Calculated properties

| Crystal | Space group | System | Functional | Remark | Result | experiment |
|---|---|---|---|---|---|---|
| intermetallic TaNb | R-3m | - | r²SCAN | - | lattice constant a 5.342 Å; lattice constant c 13.49 Å; density 12.28 g/cm³; mean distance to the nearest neighbour 2.835 Å; mean distance from Ta to its 6 nearest neighbours 3.008 Å | - |
| Mg2TaPt3 | P4/mmm | - | r²SCAN | doubtful: the k-mesh, or the interpolation on it, may be too coarse | lattice constant a 2.894 Å; lattice constant c 11.26 Å | - |
| strontium nickel ruthenium germanide (SrNiRuGe2) | I-4m2 | - | r²SCAN | - | lattice constant a 4.081 Å; lattice constant c 11.17 Å; density 7.013 g/cm³; mean distance to the nearest neighbour 2.574 Å; mean distance from Ge to its 4 nearest neighbours 2.401 Å | - |
| niobium arsenide (NbAs) | I41md | - | r²SCAN | - | lattice constant a 3.458 Å; lattice constant c 11.77 Å; density 7.923 g/cm³; mean distance to the nearest neighbour 2.624 Å; mean distance from Nb to its 6 nearest neighbours 2.628 Å | a = 3.45, c = 11.671 Å (single crystal, 295 K, single-crystal X-ray diffraction), density 7.93 g/cm³ (tetragonal) |
| yttrium platinum borocarbide (YPt2B2C) | I4/mmm | - | r²SCAN | - | lattice constant a 3.777 Å; lattice constant c 10.81 Å; density 11.05 g/cm³; mean distance to the nearest neighbour 1.933 Å; mean distance from Pt to its 4 nearest neighbours 2.253 Å | a = 3.79, c = 10.71 Å |
| intermetallic HfZrNb2 | Cmm2 | - | r²SCAN | - | lattice constant a 3.359 Å; lattice constant b 5.041 Å; lattice constant c 9.594 Å; density 9.314 g/cm³; mean distance to the nearest neighbour 2.796 Å; mean distance from Zr to its 14 nearest neighbours 3.252 Å | - |
| manganese palladium germanide (MnPd2Ge) | Cmcm | - | PBEsol | - | lattice constant a 3.151 Å; lattice constant b 10.38 Å; lattice constant c 7.228 Å; density 9.564 g/cm³; mean distance to the nearest neighbour 2.538 Å; mean distance from Ge to its 11 nearest neighbours 2.702 Å | - |
| vanadium nickel germanide (VNiGe) | P-6m2 | - | r²SCAN | - | lattice constant a 4.008 Å; lattice constant c 2.728 Å; density 7.975 g/cm³; mean distance to the nearest neighbour 2.438 Å; mean distance from V to its 14 nearest neighbours 2.692 Å | - |
| GeSeS | Pc | 1 + 1 superlattice | HSE06+D3 | doubtful: two programs disagree under rev-vdW-DF2 | lattice constant a 6.586 Å; lattice constant b 8.367 Å; β of the conventional cell 103.0 ° | - |
| In4P2AsSb | I-4 | - | HSE06 | - | lattice constant a 6.112 Å; lattice constant c 12.18 Å; density 5.238 g/cm³; mean distance to the nearest neighbour 2.604 Å; mean distance from In to its 4 nearest neighbours 2.647 Å | - |
| titanium (Ti) | P6/mmm | - | r²SCAN | - | lattice constant a 4.570 Å; lattice constant c 2.824 Å; density 4.667 g/cm³; mean distance to the nearest neighbour 2.701 Å; mean distance from Ti to its 11 nearest neighbours 2.898 Å | a = 4.625, c = 2.813 Å (ω, hexagonal, 298 K); Ti (α, hexagonal, P63/mmc): density 4.5 g/cm³ |
| yttrium diselenide (YSe2) | Immm | - | r²SCAN | - | lattice constant a 4.013 Å; lattice constant b 5.433 Å; lattice constant c 13.61 Å; density 5.523 g/cm³; mean distance to the nearest neighbour 2.778 Å; mean distance from Se to its nearest neighbour 2.753 Å | - |